First-principles data

Q: What does rSCAN give for Ga2Al3AsSb4 [Imm2]?
A: The electron effective mass m* is 0.16 m_e.

Q: What does MEAM (force field) give for CoFe [Cmmm] (+1.5% uniaxial strain parallel to [100])?
A: The cell volume per atom is 11 A^3/atom.
Measurements on unstrained CoFe (Pm-3m) find a volume of 11.66 Å³/atom (diffraction).

Q: What does PET-MAD-S 1.6 (machine-learned potential) give for HfTiGe2 [Amm2]?
A: The formation energy per atom is -0.4 eV atom⁻¹.

Task: estimate the PET-OMat-S+D3(BJ) (machine-learned potential) result for GeSi5N8 [Pm].
Answer: formation energy per atom -1.1 eV atom⁻¹

Task: estimate the PBE result for YTi4Cu3O12 [Im-3] (remark: doubtful: the average over energy may be far from the value at the Fermi level itself, and can even change the other way).
Answer: spin polarization near E_F -74.01 %

Q: What does r2SCAN give for SnC (tin carbide) [P63mc]?
A: The cell volume per atom is 16 A^3/atom.

Task: estimate the PET-MAD-S 1.6 (machine-learned potential) result for Ta2Nb3C2N3 [Amm2].
Answer: lowest optical-branch frequency at the BZ center (negative for an imaginary mode) 77.18 cm⁻¹

Task: estimate the PBE+U result for Na11Li3Mn2O9 [P3].
Answer: lattice parameter a 6.693 angstrom and lattice constant c 8.957 angstrom

Task: estimate the PBE0@PBE result for demicheleite-(Br) (bismuth sulfobromide).
Answer: computed smallest valence-to-conduction band gap at the same k-point 3.417 eV
In experiments on BiSBr (Pnma), the smallest direct gap is 1.97 eV (nanostructure, diffuse reflectance).

Q: What does PBEsol give for Bi2PbSnO6 [P4/mmm] (remark: doubtful)?
A: The D(E) averaged from about 0.2 eV below to about 0.2 eV above E_F is 0.305 states/eV per atom.

Q: What does RPBE give for matlockite-type barium hydride chloride?
A: The lowest optical-branch frequency at the BZ center (negative for an imaginary mode) is 70.86 cm⁻¹, the ⟨ε_∞⟩ is 3.384, the n_∞ (orientational average) is 1.840 and the refractive index difference n_e − n_o is -0.022.

Q: What does HSEsol give for In2GaPAs2 [P3m1] (uniaxial strain ∥ [0001]: +3%, transverse dimensions constant)?
A: The computed smallest valence-to-conduction band gap at the same k-point is 0.367 eV.

Task: estimate the PBEsol result for PbZrO3 [Amm2] (+1% biaxial strain in the (001) plane).
Answer: lattice parameter a 4.156 angstrom, cell length b 5.920 angstrom, lattice constant c 5.940 angstrom, mass density 7.873 g/cc, average nearest-neighbour interatomic distance 2.100 angstrom and shortest bond length from Zr to its first coordination sphere 2.019 angstrom
Measurements on PbZrO3 (Amm2) find a = 4.134, b = 5.89, c = 5.897 Å (diffraction, on the paper's own axes). Measurements on unstrained PbZrO3 (Pbam) find a density of 8.3 g/cm³.

Task: estimate the PBE result for CdMnTe2 [Cm] ((001) in-plane biaxial strain of -0.75%).
Answer: electron effective mass m* 0.16 m_e

Task: estimate the PBE result for LaYAl2O6 [P-3m1].
Answer: lowest optical-branch frequency at the BZ center (negative for an imaginary mode) 99.14 cm⁻¹

Task: estimate the PBE result for Sr2NbTiO6 [P4/mmm] (+1.5% shear strain between [110] and [001]).
Answer: D(E) averaged from about 0.2 eV below to about 0.2 eV above E_F 0.204 states/eV per atom, elastic strain energy 0.752 meV/atom and shearing stress 1.255 GPa